Computed values

With SCAN, we obtain for a freestanding sheet of yttrium monochloride a work function Φ of 4.70 eV. With PW91, we obtain for a sheet of VSnS4 [C2/m] (2 layers) a work function Φ of 6.00 eV. With PBE, we obtain for the (11-20) surface of FePt2Ni4 [R-3m] (5.3 Å film) a work function Φ of 4.69 eV. Calculations on a freestanding sheet of tetragonal ferrous telluride [#129] (layer count 2) with LDA yield a work function Φ of 4.43 eV. In experiments on FeTe (P4/nmm), the work function is 4.43 eV (film, 10 layers, (001) face, UPS). Calculations on the (11-20) surface of RuCuAl4 [R-3m] (6.1 Å film) with vdW-DF2 yield a work function Φ of 4.21 eV. Calculations on the (100) surface of TaWN2 [Imm2] (7.3 Å film) with r2SCAN yield a work function Φ of 4.70 eV. With r2SCAN+D3(BJ), we obtain for a zinc-for-antimony substitution in a sheet of BiSbSeTe2 (x_Zn = 25%) (remark: doubtful) a work function Φ of 5.55 eV. Calculations on the (11-20) rhombohedral SnPbSi6 surface [#160] (4.1 Å thick film) with PBE yield a work function Φ of 4.73 eV. Calculations on the (001) surface of MgHg2 [C2/m] (6.8 Å film) with PBEsol yield a work function Φ of 4.05 eV. Calculations on the (100) monoclinic Ni2Cu3 surface [#12] (3.6 Å thick film) with r2SCAN+rVV10 yield a work function Φ of 4.78 eV. Calculations on the (010) orthorhombic dicalcium germanide surface [#62] (4.8 Å thick film) with r2SCAN (remark: doubtful) yield a work function Φ of 2.12 eV. With PBE+D3(BJ), we obtain for a freestanding sheet of monoclinic NbWS4 [#6] (layer count 2) a work function Φ of 5.79 eV. With PW91, we obtain for the (100) orthorhombic nickel monogermanide surface (8.0 Å thick film) a work function Φ of 4.67 eV. With PBE, we obtain for the (101) surface of Zr2Si [I4/mcm] (8.2 Å film) a work function Φ of 2.87 eV. Calculations on the (10-10) hexagonal dimagnesium stannide surface [#189] (14.6 Å thick film) with AM05 yield a work function Φ of 3.23 eV. With PBE, we obtain for the (101) surface of SrRh2Ge2 [I4/mmm] (11.8 Å film) a work function Φ of 4.31 eV.